Compound	Symmetry	System	Method	Remark	Volume [Å³/atom]	measured
TaSnSe2	P-6m2	-2.25% uniaxial strain along [1-100]	r²SCAN	-	23.3	-
BeZnSe2	P-4m2	-2% uniaxial strain along [001]	r²SCAN	-	19.8	-
Na2GeBr2Cl2	Cmmm	-	rev-vdW-DF2	-	26.6	-
AgSeTl	No. 129	-	PET-MAD-S 1.6 (machine-learned potential)	-	26.2	AgSeTl (Pnma): volume 25.11 Å³/atom (diffraction)
Al8LaZn3	No. 156	-	r²SCAN	-	18.8	-
AuZnZr2	No. 65	-	MS-PBEl	-	18.9	-
stannic sulfide (SnS2)	No. 58	-	rVV10	-	27.2	-
tantalum monophosphide (TaP)	No. 160	-	rSCAN	-	15.9	-
MgCoNi2C	P4/mmm	-	r²SCAN	-	10.7	-
Zr2CoNi	P21/m	-	EAM (force field)	doubtful: it relaxed to a cell whose proportions differ from the given one's by over 8%	16.0	-
In2LiRu	No. 225	-	GAM	-	17.7	volume 16.69 Å³/atom (diffraction)
Lu3Sb2Se2Y	No. 8	-	HSE	-	25.6	-
eta-trimanganese dinitride	-	uniaxial strain ε = -2.4% along [001]	optB86b-vdW	-	9.3	-
indium orthotantalate (InTaO4)	No. 65	ε_biax = +4.5% in the (001) plane	PET-OMAD-S+D3(BJ) (machine-learned potential)	-	13.0	unstrained InTaO4 (P2/c): volume 11.98 Å³/atom (diffraction)
CdF6SrZn	No. 149	ε_biax = +2% in the (0001) plane	CHGNet 0.3.0 (machine-learned potential)	-	16.3	-
Ni4Au	R-3m	at 2 GPa	GGA-PBEsol	-	11.9	-